DFT results

ZnTeO4(100) slab (Pnma, #62), 9.7 Å thick layer / revPBE / calculated bandgap 0.00 eV
MoWSe4 (C2/m), sheet, 1 layer / GGA-PBE / calculated bandgap 1.51 eV [experiment: Mo0.5W0.5Se2 (monolayer, P63/mmc): optical gap 1.63 eV (monolayer, 12 K, photoluminescence)]
BiSbS3 (Cm) / HSE06@PBE / calculated bandgap 1.16 eV
NbOBrI (C2, #5), ultrathin sheet, 2L / HSE06@PBE / calculated bandgap 1.60 eV
AuAsTe2(11-20) slab (P3m1, #156), 4.7 Å thick layer / GGA-PBEsol / calculated bandgap 0.23 eV
Co2ZrSi2(100) slab (I4/mmm, #139), 5.6 Å thick layer / LDA / calculated bandgap 0.00 eV
H4MnO2BrCl (Cm) / revTPSS (remark: not the ground state) / calculated bandgap 2.18 eV
rutile hafnium(IV) oxide(001) slab, 4.8 Å thick layer / HSE06@PBE / calculated bandgap 4.11 eV [experiment: bulk HfO2 (phase not stated): band gap 5.8 eV (approximate value)]
Ga2AlAs3(11-20) slab (P3m1, #156), 4.0 Å thick layer / PBE+D3(BJ) / calculated bandgap 1.65 eV
Ga4AlAs5 (Cm, #8) / r²SCAN / calculated bandgap 1.11 eV [experiment: Al0.2Ga0.8As (alloy, F-43m): band gap 1.7 eV (film, host layers of quantum well solar cell)]
Ge2CO2 (I-4m2, #119), ultrathin sheet, 1 monolayer / PBE0@PBE / calculated bandgap 3.86 eV
CeMg2Si2-type BaPd2As2 / WC / calculated bandgap 0.00 eV [experiment: band gap 0 eV (a metal, no gap)]
SnSSe(110) slab (Imma, #74), 8.0 Å thick layer / HSE06@PBE / calculated bandgap 1.50 eV [experiment: SnSSe (alloy, P-3m1): band gap 1.59 eV (nanostructure, diffuse reflectance)]
Sr2SeS (P4/mmm), (110) surface, 15.5 Å film / HSE06@PBE / calculated bandgap 3.39 eV
B1 ytterbium(II) telluride(001) slab, 12.5 Å thick layer / r2SCAN+D4 (remark: 4f levels left out) / calculated bandgap 1.94 eV [experiment: bulk YbTe (Fm-3m): band gap 1.75 eV (upper end of a quoted experimental range)]
Ti2AuCu (P4mm, #99) / WC / calculated bandgap 0.00 eV
Hg4ZnCdTe6 (C2, #5) / HSE06@PBE / calculated bandgap 1.12 eV
Ca2GeSn3O6 (Cm, #8) / HSE06@PBE / calculated bandgap 2.35 eV
Zn2Al5(100) slab (C2/m, #12), 9.4 Å thick layer / GGA-PBE / calculated bandgap 0.00 eV
CsBiF6 (R-3), (11-20) surface, 4.1 Å film / HSE06@PBE / calculated bandgap 5.32 eV
CuPt-ordered Ga2AsSb(11-20) slab, 4.2 Å thick layer / GGA-PBE / calculated bandgap 1.22 eV [experiment: bulk GaAs0.5Sb0.5 (alloy, F-43m): band gap 0.81 eV]
theta-aluminum(III) oxide(001) slab, 5.5 Å thick layer / GGA-PBEsol / calculated bandgap 3.05 eV [experiment: bulk Al2O3 (θ, C2/m): band gap 7.4 eV]
tetragonal germanium(IV) oxide(100) slab, 11.1 Å thick layer / HSE06@PBE / calculated bandgap 3.82 eV [experiment: bulk GeO2 (rutile, P42/mnm): band gap 4.68 eV]
Ba3SrZr4O12 (Pm) / PBEsol0 / calculated bandgap 5.53 eV
MgPbO2 (P4mm, #99) / r2SCAN+rVV10 / calculated bandgap 1.97 eV
Sn2GeSiO8 (Pm, #6) / WC / calculated bandgap 1.44 eV
PbSiGe2(11-20) slab (P3m1, #156), 10.6 Å thick layer / r2SCAN+SOC / calculated bandgap 0.00 eV
FeB-type hafnium monosilicide / rVV10 / calculated bandgap 0.00 eV
RbAuI3 (C2/m, #12) / HSE06@PBE / calculated bandgap 1.19 eV [experiment: band gap 1.11 eV (distorted double perovskite, monoclinic, powder absorption spectroscopy)]
ZnSnCTe (R3m) / revPBE / calculated bandgap 0.00 eV
VMoN2(10-10) slab (P-3m1, #164), 4.8 Å thick layer / GGA-PBEsol / calculated bandgap 0.00 eV
Ga3Al2P3As2(11-20) slab (R3m, #160), 5.8 Å thick layer / GGA-PBE / calculated bandgap 0.31 eV